Q: What does PBE give for the (010) surface plane of orthorhombic NbW₃ (Cmmm) (9.0 Å thick film) (remark: doubtful)?
A: The density of states within about 0.2 eV of the Fermi level is 0.671 states/eV per atom.

Q: What does PW91 give for the (010) surface plane of orthorhombic ordered NbAs₀.₅P₀.₅ (Imm2) (5.1 Å thick film)?
A: The density of states within about 0.2 eV of the Fermi level is 0.938 states/eV per atom.

Q: What does PBEsol give for RuNi3 (Pmmn)?
A: The density of states within about 0.2 eV of the Fermi level is 1.792 states/eV per atom.

Task: estimate the PBE result for the (110) surface of PtNiSi2 (Pmc21) (8.8 Å film).
Answer: density of states within about 0.2 eV of the Fermi level 0.365 states/eV per atom

Q: What does r²SCAN give for the (112̄0) surface plane of hexagonal SrAlSi (P6̄m2) (6.4 Å thick film) (remark: doubtful)?
A: The density of states within about 0.2 eV of the Fermi level is 0.361 states/eV per atom.

Task: estimate the PBEsol result for the (112̄0) surface plane of rhombohedral TiNbRu₄Al₂ (R3̄m) (6.4 Å thick film).
Answer: density of states within about 0.2 eV of the Fermi level 0.668 states/eV per atom

Q: What does LDA give for the (110) surface plane of tetragonal RuIr (P4/mmm) (9.5 Å thick film)?
A: The density of states within about 0.2 eV of the Fermi level is 1.189 states/eV per atom.

Q: What does PBE give for rhombohedral ordered CdS₀.₅Se₀.₅ (R3̄m) (remark: doubtful)?
A: The density of states within about 0.2 eV of the Fermi level is 0.107 states/eV per atom.

Q: What does PBE give for the (100) surface of Ag2Cd (Immm) (9.1 Å film)?
A: The density of states within about 0.2 eV of the Fermi level is 0.351 states/eV per atom.

Q: What does r²SCAN give for the (100) surface plane of orthorhombic PdNiSi₂ (Pmn2₁) (10.2 Å thick film)?
A: The density of states within about 0.2 eV of the Fermi level is 0.362 states/eV per atom.

Q: What does PBE give for the (010) surface plane of orthorhombic Fe₃Co (Cmmm) (4.0 Å thick film)?
A: The density of states within about 0.2 eV of the Fermi level is 0.952 states/eV per atom, the spin polarisation near the Fermi level is -43.15 % and the largest spin moment on one atom is 2.628 μB.

Task: estimate the PBEsol result for rhombohedral MnNiTe₂ (R3̄m).
Answer: density of states within about 0.2 eV of the Fermi level 0.519 states/eV per atom, mean Fermi velocity 4.533 10⁵ m/s, spin polarisation near the Fermi level 14.59 % and largest spin moment on one atom 3.703 μB

Task: estimate the PBEsol result for CoNiGe2 (Pmc21).
Answer: density of states within about 0.2 eV of the Fermi level 0.343 states/eV per atom

Measurements on FeCl2 (R-3m) find an ordered moment of 4.5 μB (for Fe, neutron diffraction).
Q: What does rev-vdW-DF2 give for FeCl2 (R-3m)?
A: The density of states within about 0.2 eV of the Fermi level is 0.806 states/eV per atom, the mean Fermi velocity is 1.495 10⁵ m/s, the spin polarisation near the Fermi level is -100 % and the largest spin moment on one atom is 3.498 μB.

Q: What does r²SCAN give for the (001) surface plane of orthorhombic PtSn₄ (Ccce) (9.8 Å thick film)?
A: The density of states within about 0.2 eV of the Fermi level is 0.530 states/eV per atom.

Q: What does PBE give for the (010) surface of CaSb2 (P21/m) (10.7 Å film)?
A: The density of states within about 0.2 eV of the Fermi level is 0.616 states/eV per atom.

Q: What does PBEsol give for cubic Fe (Fm3̄m) (remark: doubtful)?
A: The density of states within about 0.2 eV of the Fermi level is 1.601 states/eV per atom and the mean Fermi velocity is 3.779 10⁵ m/s.

Task: estimate the PBE result for the (101̄0) surface plane of δ′-NbN (7.7 Å thick film).
Answer: density of states within about 0.2 eV of the Fermi level 0.472 states/eV per atom

Q: What does PBE give for the (001) surface plane of orthorhombic Mo₂Re (Fmmm) (6.6 Å thick film)?
A: The density of states within about 0.2 eV of the Fermi level is 1.190 states/eV per atom.

Task: estimate the PBEsol result for a (110) slab of FeCo (approximately 10 Å thick, with Mn on the outermost Co sites).
Answer: density of states within about 0.2 eV of the Fermi level 0.934 states/eV per atom, spin polarisation near the Fermi level -25.88 % and largest spin moment on one atom 2.903 μB

Q: What does r²SCAN give for AuIn2 (Fm-3m)?
A: The density of states within about 0.2 eV of the Fermi level is 0.335 states/eV per atom and the mean Fermi velocity is 11.97 10⁵ m/s.

Task: estimate the rVV10 result for ε-Ti2N (P42/mnm).
Answer: density of states within about 0.2 eV of the Fermi level 0.498 states/eV per atom

Task: estimate the PBE result for a (010) slab of NbMn (roughly 11 Å in thickness, corresponding to a {110} face of the cubic parent).
Answer: density of states within about 0.2 eV of the Fermi level 1.004 states/eV per atom, spin polarisation near the Fermi level 12.00 % and largest spin moment on one atom 2.062 μB

Task: estimate the PBEsol result for the (101̄0) surface plane of dhcp Pd (9.5 Å thick film) (remark: doubtful).
Answer: density of states within about 0.2 eV of the Fermi level 2.135 states/eV per atom